First-principles data

r2SCAN predicts that As4Cd3HgSb4 (space group #160) ((0001) in-plane biaxial strain of +1.5%) has a volume of 26.1 Å³/atom.

PBEsol predicts that Mg3Se7Zn4 (space group #160) has a volume of 23.9 Å³/atom.

PBEsol gives BrPZn2 (space group #122) a volume of 22.9 Å³/atom.

r2SCAN predicts that Al2MoRhRu2 (space group #99) has a volume of 13.7 Å³/atom.

OFR2 gives Ni2Si2Y (space group #139) a volume of 14.6 Å³/atom. When it is measured, the volume is 14.97 Å³/atom (diffraction).

HISS+SOC predicts that Pb5Se4Te (space group R-3m) (+1% biaxial strain in the (0001) plane) has a volume of 30.1 Å³/atom.

PET-OMAD-S (machine-learned potential) predicts that anticotunnite lithia ((001) in-plane biaxial strain of +2.4%) has a volume of 7.8 Å³/atom. Experimentally, unstrained Li2O (Fm-3m) has a volume of 8.22 Å³/atom (diffraction).

r2SCAN+rVV10 predicts that NbO4Pb2 (space group #139) has a volume of 15.0 Å³/atom.

r2SCAN gives AlInN2 (space group #166) ((0001) in-plane biaxial strain of +2.4%) a volume of 10.9 Å³/atom.

PET-MAD-S 1.6 (machine-learned potential) predicts that AlCdCuTe3 (space group #8) has a volume of 29.8 Å³/atom.

HSE06 gives AgBS2 (space group #12) a volume of 18.2 Å³/atom.

optB88-vdW gives pyrite-type N2Sn a volume of 11.7 Å³/atom.